Computed values

Compound & Space group & System & Theory & Remark & Result & experiment \\
\hline
sc As & - & - & DFT (PBE) & - & bulk modulus 78 GPa & As (R-3m): bulk modulus = 41.2 GPa (single crystal, single-crystal X-ray diffraction in helium at room temperature) \\
InBNSb & R3m & - & DFT (PBEsol) & - & bulk modulus 96 GPa & - \\
AuCoSn2 & Imm2 & - & PET-OMat-S (machine-learned potential) & without LO-TO splitting & highest zone-center phonon frequency 213 cm-1 & - \\
LaSb5O12 & R-3m & +2.4% biaxial strain in the (0001) plane & DFT (PBEsol) & doubtful & mean electron effective mass 1.52 m_e & - \\
SiGe & P3m1 & at 1 GPa & GW (G0W0@PBE) & - & calculated smallest direct gap 1.149 eV & - \\
SnCdS$_{2}$ & P4/nmm, #129 & at 2 GPa & r2SCAN meta-GGA & - & density of states within about 0.2 eV of the Fermi level 0.118 states/eV per atom & - \\
MgZn3O4 & P3m1 & -1.2% biaxial strain in the (0001) plane & DFT (PBE) & - & volume 12.2 Å³/atom & - \\
ZnTe & P6422 & +2.25% biaxial strain in the (0001) plane & bond-order (force field) & doubtful: it relaxed to a cell whose proportions differ from the given one's by over 8% & lowest optical phonon at the zone centre (negative if imaginary) 42.65 cm⁻¹ & - \\
Ga$_{4}$YN$_{5}$ & C2/m, #12 & - & r2SCAN meta-GGA & - & lowest optical phonon at the zone centre (negative if imaginary) -135.2 cm⁻¹ & - \\
VRb$_{4}$S$_{4}$ & P-43m, #215 & -2% biaxial strain in the (110) plane & MACE-MPA-0 (machine-learned potential) & - & energy relative to the unstrained cell 1.570 meV/atom; mean in-plane stress, positive in tension -0.454 GPa & - \\
Cu$_{7}$Ag$_{2}$NiPt$_{2}$ & Pmmm, #47 & - & DFT (PBEsol) & - & volume 12.8 Å³/atom & - \\
CrSi$_{2}$ & P6$_{4}$22, #181 & +2.4% uniaxial strain along [0001] & DFT (PBEsol) & - & calculated smallest direct gap 0.588 eV & unstrained CrSi2 (P6222): smallest direct gap = 0.67 eV (optical absorption) \\
rock-salt GaAs & Fm-3m, #225 & - & GFN1-xTB (tight binding) & without LO-TO splitting & highest zone-center phonon frequency 105 cm-1 & GaAs (F-43m): highest zone-centre phonon = 267.5 cm⁻¹ (zone-centre TO phonon) \\
AlGaInAs$_{3}$ & Imm2, #44 & - & DFT (PBE) & - & transverse speed of sound in a polycrystal 2.678 km/s; elastic Debye temperature 300.9 K & - \\
ordered Sn$_{0.1875}$Si$_{0.3125}$Ge$_{0.5}$ & Pmm2, #25 & - & DFT (PBE) & - & formation energy 0.07 eV/atom & - \\
GeSi$_{2}$N$_{4}$ & R3m, #160 & at 16 GPa & r2SCAN meta-GGA & - & lattice constant a 5.482 Å; lattice constant c 13.51 Å; density 5.239 g/cm³; mean distance to the nearest neighbour 1.811 Å; shortest distance from N to its first shell of neighbours 1.759 Å; longest distance from N to its first shell of neighbours 1.937 Å & - \\
Sc6BiSb & P-6m2 & - & SevenNet-l3i5 (machine-learned potential) & without LO-TO splitting & highest zone-center phonon frequency 206 cm-1 & - \\
ordered Ga$_{0.25}$Al$_{0.75}$N & P3m1, #156 & -1% biaxial strain in the (0001) plane & DFT (PBEsol) & - & lattice constant a 3.098 Å; lattice constant c 10.14 Å; density 4.073 g/cm³; mean distance to the nearest neighbour 1.892 Å; shortest distance from Al to its first shell of neighbours 1.885 Å; longest distance from Al to its first shell of neighbours 1.898 Å & - \\
Fe$_{6}$HfSi$_{6}$ & P6/mmm, #191 & - & DFT (PBEsol) & not the ground state; doubtful: it includes the strain energy of another functional's geometry & formation energy -0.58 eV/atom & - \\
NbCrPbBaO$_{6}$ & F-43m, #216 & - & DFT (PBE) & - & formation energy -2.31 eV/atom & - \\
anatase-type ZrO$_{2}$ & I4$_{1}$/amd, #141 & - & rigid-ion Morse (force field) & - & shear modulus (Hill average) 69.06 GPa; Young's modulus (Hill average) 185.9 GPa; elastic constant C11 532.7 GPa; elastic constant C12 77.28 GPa; elastic constant C13 120.1 GPa; elastic constant C33 228.0 GPa & ZrO2 (monoclinic, P21/c): shear modulus = 96 GPa (polycrystal, 298 K); ZrO2 (phase not stated): Young's modulus = 205 GPa (structural ceramic) \\
Ga2AlAsSb2 & Imm2 & +3% shear strain between [001] and [100] & SevenNet-0 (machine-learned potential) & - & energy relative to the unstrained cell 1.679 meV/atom; shear stress 0.643 GPa & - \\
In$_{2}$Fe$_{9}$La & P4/mbm, #127 & - & DFT (PBE) & - & net magnetic moment 1.71 μB/atom & - \\
FeB-type HfSi & Pnma & +1% uniaxial strain along [100] & r2SCAN meta-GGA & - & longest distance from Hf to its first shell of neighbours 2.893 Å; mean transverse strain -0.280 % & - \\